Task: estimate the PET-OMAD-S+D3(BJ) (machine-learned potential) result for CdI2-type magnesium diiodide.
Answer: mean atomic volume 31.0 Å³/atom
Experimentally, it has a volume of 34.18 Å³/atom (150 K, diffraction).

Q: What does DFT (LDA) give for O3-NaCoO2 (R-3m) (+3% uniaxial strain along [1-100])?
A: The me* is 1.09 mₑ.

Task: estimate the revTPSS result for rhombohedral ordered Ge0.75Si0.25 (R3m, #160) (+2.4% shear strain between [0001] and [11-20]).
Answer: calculated Eg 0.24 eV

Q: What does SevenNet-l3i5 (machine-learned potential) give for MgZn3SnO6 (R3m) (+0.5% uniaxial strain along [1-100])?
A: The elastic strain energy is 0.109 meV per atom and the applied uniaxial stress (σ > 0 for tension) is 0.567 GPa.

Task: estimate the DFT (r2SCAN) result for rock-salt GeS (Fm-3m) (at 2.5 GPa).
Answer: lattice parameter a 5.328 Å, mass density 4.597 g cm⁻³, avg. NN distance rNN 2.664 Å, shortest bond length from S to its first coordination sphere 2.664 Å, distance from sulfur to the furthest atom in its first coordination sphere 2.664 Å and relative volume change -3.330 %
In the lab, GeS (amorphous) at ambient pressure shows a density of 3.31 g/cm³ (freshly precipitated powder).

Task: estimate the DFT (PBE) result for C15 LuFe2 (no spin).
Answer: mean atomic volume 14.5 Å³/atom

Task: estimate the DFT (PBEsol) result for trigonal AgCuAl3 (P3m1, #156) (-1.6% biaxial strain in the (0001) plane).
Answer: lattice parameter a 4.162 Å, unit cell dimension c 15.71 Å, mass density 5.337 g cm⁻³, avg. NN distance rNN 2.506 Å, shortest bond length from Al to its first coordination sphere 2.447 Å and distance from aluminum to the furthest atom in its first coordination sphere 3.208 Å

Task: estimate the TPSS result for cubic LiTi2Te4 (Fd-3m, #227).
Answer: magnetic moment per atom 0.14 μB per atom

Q: What does PBE+D3 give for hexagonal Cs2Zn3N2S (P6/mmm, #191) (remark: doubtful: it includes the strain energy of another functional's geometry)?
A: The ΔEf is -0.12 eV/atom.

Q: What does MACE-MPA-0 (machine-learned potential) give for trigonal Ba2SiVS6 (P-3m1, #164)?
A: The ΔEf is -1.23 eV/atom.

Q: What does DFT (PBEsol) give for orthorhombic HfTa2ZrSi4 (Pmm2, #25)?
A: The average DOS within approximately ±0.2 eV of the Fermi level is 0.460 states/eV per atom.

Q: What does PBE+D3(BJ) give for InGaSeTe (R3m) (+0.5% biaxial strain in the (0001) plane)?
A: The mean atomic volume is 29.5 Å³/atom.